Calculations on HfPdAg (I4mm, tetragonal) with CHGNet 0.3.0 (machine-learned potential) yield an average volume per atom of 18.1 Å³/atom.
With optPBE-vdW, we obtain for FePb (P6/mmm, hexagonal) (UUD spin structure) a magnetic moment of 0.34 μ_B/atom.
Calculations on SrRhPdO6 (P312) with vdW-DF-cx yield a magnetic moment of 0.00 μ_B/atom.
With rVV10, we obtain for NiS2 (P6_3mc, hexagonal) (-3.6% axial strain along [11-20] at fixed cross-section) a N(E) within ~0.2 eV of E_F of 0.389 states/eV per atom, a strain energy E_s of 11.88 meV atom⁻¹ and an axial stress under uniaxial loading (tensile positive) of -6.436 GPa.
Calculations on Pd2Al (P63/mmc) with PET-MAD-S 1.6 (machine-learned potential) yield a shear modulus (VRH average) of 40.99 GPa, a Young's modulus (Voigt–Reuss–Hill average) of 113.2 GPa, an elastic stiffness constant C11 of 228.0 GPa, an elastic stiffness constant C12 of 174.0 GPa, an elastic stiffness constant C13 of 91.11 GPa and an elastic stiffness constant C33 of 266.1 GPa.
Calculations on hexagonal CsNiF3 (P6_3/mmc, hexagonal) (opposite spins on successive (0001) layers) with DFT-PBEsol yield a largest atomic spin magnetic moment of 1.646 μ_B and a total energy minus that of the run with ferromagnetic starting moments of 15.10 meV per Ni atom. Measurements on CsNiF3 (P63/mmc) find an ordered moment of 2.26 μB (for Ni, neutron diffraction).
Calculations on HfPtVS6 (P312, trigonal) with r²SCAN+D3(BJ) yield an average volume per atom of 19.9 Å³/atom.
With DFT-HSE06, we obtain for ULa2O6 (P-3m1, trigonal) a theoretical bandgap of 3.22 eV.
With optB88-vdW, we obtain for Sn3SSeTe (C2, monoclinic) an average volume per atom of 30.4 Å³/atom.
Calculations on Ru6Al4CuNi (P3m1, trigonal) (using the Ru6Co4CuNi cell parameters) with r²SCAN+rVV10 yield a theoretical bandgap of 0.00 eV.
With TASK, we obtain for CrCo7 (P4/mmm) (+1.5% biaxial strain in the (001) plane) a N(E) within ~0.2 eV of E_F of 1.019 states/eV per atom, a spin polarization around the Fermi energy of -25.68 % and a largest atomic spin magnetic moment of 2.679 μ_B.
Calculations on ZrMo2S8 (C2/m, monoclinic) with rev-vdW-DF2 yield a heat of formation of -0.65 eV atom⁻¹.
With DFT-r2SCAN, we obtain for Y2Al3InN6 (P1, triclinic) (remark: doubtful) a direction-averaged hole mass m_h (harmonic mean) of 1.749 m0.
Calculations on Hg2Zn2S3Te (R3m, rhombohedral) with PBE0 yield a theoretical bandgap of 0.39 eV.
With DFT-r2SCAN, we obtain for Ba2OTe (P4/nmm, tetragonal) ((001) in-plane biaxial strain of -2%) an optical absorption threshold at 10 per micron of 3.242 eV, a reflectance at 589 nm of 17.91 %, a refractive index at 589 nm of 2.467, an extinction coefficient at 589 nm of 0.002, a refractive index at 193 nm of 2.026 and an extinction coefficient at 193 nm of 1.667.
Calculations on CdTiO3 (I4/mcm, tetragonal) with WC yield a direction-averaged hole mass m_h (harmonic mean) of 1.785 m0.
Calculations on PdAg3Au3In5 (P3m1) with DFT-r2SCAN yield an average volume per atom of 21.7 Å³/atom.
With DFT-HSE06, we obtain for SnPb9Si2 (P-4m2, tetragonal) a N(E) within ~0.4 eV of E_F of 0.185 states/eV per atom.
Calculations on Sc2CoIn8 (P4/mmm) with PET-OMat-S (machine-learned potential) yield an elastic stiffness constant C44 of 24.02 GPa, an isotropic Poisson ratio (VRH) of 0.320, a longitudinal wave velocity of the polycrystalline aggregate of 3.631 km s⁻¹, a S-wave velocity of the polycrystalline material of 1.867 km s⁻¹ and a θ_D^el of 221.2 K.
Calculations on Al3GaNPAs2 (Cm) with DFT-HSE06 yield an electron band mass of 0.21 m0.
With SevenNet-0+D3(BJ) (machine-learned potential), we obtain for C9H7N3OS (P-1, triclinic) a heat of formation of -0.17 eV atom⁻¹.
With r²SCAN+D3(BJ), we obtain for Zr4Pd5In (P4/mmm, tetragonal) (+2% axial strain in the [110] direction) a theoretical bandgap of 0.00 eV.
With SG4, we obtain for AgAu4AlSn2 (Pmm2, orthorhombic) (using the AgAu4InSn2 cell parameters) a N(E) within ~0.2 eV of E_F of 0.297 states/eV per atom.
With r²SCAN+rVV10, we obtain for MnB4 (Immm, orthorhombic) (120° spin-spiral state) an average volume per atom of 7.3 Å³/atom. In the lab, MnB4 (C2/m) shows a volume of 7.33 Å³/atom (diffraction).
Calculations on chalcopyrite AgGaS2 ((100) in-plane biaxial strain of -1.6%) with DFT-r2SCAN yield an average volume per atom of 21.2 Å³/atom. When unstrained AgGaS2 (I-42d) is measured, the volume is 21.30 Å³/atom (diffraction).
With DFT-HSE06, we obtain for ZrPtPb (F-43m, cubic) an average volume per atom of 22.2 Å³/atom.
With revTPSS, we obtain for BaBiPO6 (P312) a theoretical bandgap of 1.66 eV.
Calculations on Mg2Sc2Pd3Pt9 (Cm, monoclinic) (Cm-type order, 42% pairs of dissimilar atoms) with optB88-vdW (remark: doubtful: it includes the strain energy of another functional's geometry) yield an energy relative to the I4/mmm ordering of 0.470 meV atom⁻¹.
With PBEsol+SOC, we obtain for Ti2Ag2CoCuAl2 (P-4m2, tetragonal) a N(E) within ~0.2 eV of E_F of 0.587 states/eV per atom and a maximum absolute local orbital moment of 0.023 μ_B.
Calculations on HfTiMoPd (P4mm, tetragonal) ((001) in-plane biaxial strain of +2.4%) with DFT-HSE06 yield a theoretical bandgap of 0.00 eV.
Calculations on CS14 (R-3m, rhombohedral) (at p = 1.5 GPa) with PET-OMat-S+D3(BJ) (machine-learned potential) yield an average volume per atom of 22.6 Å³/atom. As measured, CS14 (R-3m) at ambient pressure has a volume of 25.30 Å³/atom (diffraction).
Calculations on Pb4Sn2Se5Te (P3m1, trigonal) (at p = 6 GPa) with DFT-PBEsol yield an average volume per atom of 25.9 Å³/atom.